Computed values

Within DFT (PBE), ScSb in Fm3̄m (at the lattice parameters of ScBi) is found to have a K_0 of 49 GPa. Measurements on ScSb (Fm-3m) find a bulk modulus of 58 GPa (powder, synchrotron X-ray diffraction under pressure).
Within rigid-ion Morse (force field), Ge2Si3O10 in C2 is found to have a K_0 of 64 GPa.
Within RPBE, ordered Cd₀.₂₅Hg₀.₇₅Se₀.₂₅Te₀.₇₅ in Pmm2 is found to have a K_0 of 33 GPa.
Within DFT (PBEsol), cubic Rb₃Bi in Fm3̄m is found to have a K_0 of 11 GPa.
wurtzite GaN in P6₃mc was studied in DFT (PBE), where its K_0 equals 176 GPa. Experimentally, GaN (P63mc) has a bulk modulus of 195 GPa (wurtzite).
Y₂PTe₂O in P3̄m1 was studied in MACE-MPA-0 (machine-learned potential), where its K_0 equals 75 GPa.
Within SevenNet-l3i5 (machine-learned potential), Pb₂NbZrO₆ in P4/mmm is found to have a K_0 of 152 GPa.
Cs₄TiGeCl₁₂ in R3̄m was studied in DFT (PBEsol), where its K_0 equals 11 GPa.
Within DFT (PBE), bcc W is found to have a K_0 of 304 GPa. In experiments on it, the bulk modulus is 311.5 GPa.
face-centered cubic Au was studied in DFT (PBE), where its K_0 equals 141 GPa. Experiment gives it a bulk modulus of 167 GPa (fcc, commercial purity).
Co3InO6 in R3 was studied in PET-OMat-S (machine-learned potential), where its K_0 equals 190 GPa.
Within SevenNet-l3i5 (machine-learned potential), Na₆Te₂O₈FCl in Fm3̄m is found to have a K_0 of 30 GPa.
Within SevenNet-l3i5 (machine-learned potential), ordered Cd₀.₅Zn₀.₅S₀.₇₅Se₀.₂₅ in Cm is found to have a K_0 of 57 GPa.
Within EAM (force field), Zr₃Ta₂ in P3m1 (remark: doubtful: it relaxed to a cell whose proportions differ from the given one's by over 8%) is found to have a K_0 of 108 GPa.
rutile TiO2 in P42/mnm was studied in DFT-LDA, where its K_0 equals 247 GPa. Experiment gives TiO2 (P42/mnm) a bulk modulus of 210 GPa (rutile).
ScGaAlN3 in Imm2 was studied in SevenNet-l3i5 (machine-learned potential), where its K_0 equals 215 GPa.
CaZnO₂ in R3̄m was studied in MACE-MPA-0 (machine-learned potential), where its K_0 equals 135 GPa.
Within PET-OMat-S (machine-learned potential), Ta2V3CN4 in Amm2 is found to have a K_0 of 331 GPa.
Within SevenNet-l3i5 (machine-learned potential), Mg₂SnPI₃ in P4/mmm is found to have a K_0 of 43 GPa.
Within MACE-MPA-0 (machine-learned potential), Ta7W in Im-3m is found to have a K_0 of 223 GPa.
WZrS₂Te₂ in P6̄m2 was studied in optB88-vdW, where its K_0 equals 42 GPa.
Within DFT (PBEsol), inverse perovskite Sc₃InC is found to have a K_0 of 106 GPa.
Within PET-OMat-S (machine-learned potential), ZrVN₂ in P4/mmm is found to have a K_0 of 240 GPa.
InAl2As3 in P3m1 was studied in RPBE, where its K_0 equals 56 GPa.